DFT results

compound  space group  case  method  remark  result  measured
TaWMoS$_6$  Cm  neutral V$_\text{S}$ (site 4 of 6), 27-atom cell, from the pure elements  rev-vdW-DF2  -  formation enthalpy 3.28 eV  -
MgCr$_2$O$_4$ (magnesium chromite)  I4$_1$/amd  Bi$_\text{Mg}$, 1 in 4  r2SCAN meta-GGA  -  unit-cell parameter a 6.027 Å; unit-cell edge length c 8.443 Å; mean distance between the dopant and its 4 nearest neighbours 2.182 Å; ΔV$_{atom}$/V$_{atom}$ 5.776 %  -
famatinite-type Cu$_3$AsSe$_4$  -  Ge$_\text{As}$, 1 in 4  DFT (PBEsol)  -  unit-cell parameter a 5.524 Å; unit-cell edge length c 10.98 Å; mean distance between the dopant and its 4 nearest neighbours 2.419 Å; ΔV$_{atom}$/V$_{atom}$ -0.502 %  -
WMo2ReS8  #6  -  PBE+D3(BJ)  -  unit-cell parameter a 6.271 Å; unit-cell parameter b 3.139 Å; unit-cell edge length c 10.83 Å; volumetric mass density 6.651 g/cm³; mean nearest-neighbor separation 2.398 Å; β angle of the conventional unit cell 106.6 °  -
Bi$_2$O$_2$Te (bismuth oxytelluride)  I4/mmm  (101) facet, 11.5 Å film  DFT (PBE)  -  calculated E$_g$ 0.57 eV  -
Bi$_3$Sb$_3$Se$_3$Te$_2$S$_4$  -  ultrathin sheet  DFT (PBE)  doubtful: it includes the strain energy of another functional's geometry  E$_{form}$ -0.25 eV per atom  -
Bi$_4$Te$_2$Se  R-3m  neutral Bi$_\text{Te}$, 28-atom cell, from the pure elements  r2SCAN meta-GGA  doubtful: it includes the strain energy of another functional's geometry  formation enthalpy 0.71 eV  -
In$_2$Te$_5$ (diindium pentatelluride)  I4/m  -  DFT (PBE)  doubtful  electron band mass 0.33 m_e  -
Pb$_4$SnSe$_4$Te(11-20) surface  R3m  6.5 Å film  HSE06 hybrid DFT  -  conduction band minimum below the vacuum level 3.85 eV  -
Hf$_6$AlSiC$_4$  P-6m2  neutral Si$_\text{i}$, 36-atom cell, from the pure elements  DFT (PBEsol)  doubtful: it includes the strain energy of another functional's geometry  formation enthalpy -0.25 eV  -
MgSc6HfO12  C2  -  DFT-LDA  -  calculated E$_g$ 3.73 eV  -
chalcopyrite-type LiPN$_2$  -  -  DFT (PBE)  -  unit-cell parameter a 4.560 Å; unit-cell edge length c 7.322 Å  a = 4.575, c = 7.118 Å
Al$_2$AsSb  R3m  neutral Sb$_\text{Al}$ (next to 3 As and 1 Sb), 28-atom cell, from the pure elements  DFT-LDA  doubtful: it includes the strain energy of another functional's geometry  formation enthalpy 1.55 eV  -
GeSe  R3m  -  HSE06 hybrid DFT  -  calculated E$_g$ 0.91 eV  GeSe (Pnma): band gap = 1.13 eV (single crystal, room-temperature absorption)
Nb$_2$VN$_3$  Pmn2$_1$  neutral Va$_\text{N}$ (next to 4 Nb and 2 V), 24-atom cell  DFT (PBE)  -  average nearest-neighbor outward relaxation at the defect site 0.023 Å; displacement d$_{max}$ of the most displaced host atom 0.078 Å  -
wurtzite lithium chloride(10-10) surface  -  6.8 Å film  DFT (PBE)  -  calculated E$_g$ 5.83 eV  bulk LiCl (Fm-3m): band gap = 9.33 eV
PtPd$_2$Bi$_3$(11-20) surface  R-3c  11.2 Å film  DFT (PBE)  -  work function 4.18 eV  -
InP (indium phosphide)  -  neutral V$_\text{P}$, 32-atom cell, In-rich  PBE+D3  doubtful: it includes the strain energy of another functional's geometry  formation enthalpy 2.00 eV  -
GeSn$_5$N$_8$  F-43m  Sb$_\text{Sn}$ (4-fold site), 20% Sb  PBEsol+D3  doubtful  net magnetic moment of the simulation cell (spin only) 0.009 μB; largest atomic spin magnetic moment 0.001 μB  -
TiAu  -  (110)-oriented film, about 7 Å thick  DFT (PBE)  -  magnetic moment per atom 0.45 μ_B/atom  -
InGaS$_2$  P-6m2  -  DFT-LDA  -  calculated max. energy gap near E$_F$ 0.775 eV; calculated HOMO-LUMO energy gap ΔE$_{HL}$ 0.775 eV  -
Ga$_2$AlSb$_3$(11-20) surface  P3m1  6.6 Å film  DFT (PBE)  -  conduction band minimum below the vacuum level 4.59 eV  -
cubic cesium hexafluoroaluminate(110) surface  -  9.8 Å film  r2SCAN+rVV10  -  conduction band minimum below the vacuum level 1.30 eV  -
ZnHg$_2$S$_2$Se  P1  -  Stillinger-Weber (force field)  -  polycrystalline shear modulus in the Voigt-Reuss-Hill approximation 25.38 GPa; modulus of elasticity (Hill average) 67.80 GPa; maximum phonon frequency at Γ (simulation cell) 421.3 1/cm; Hg$_3$S$_2$Se–Zn$_3$S$_2$Se mixing energy (Cm endmembers as reference) 8.981 meV atom⁻¹  -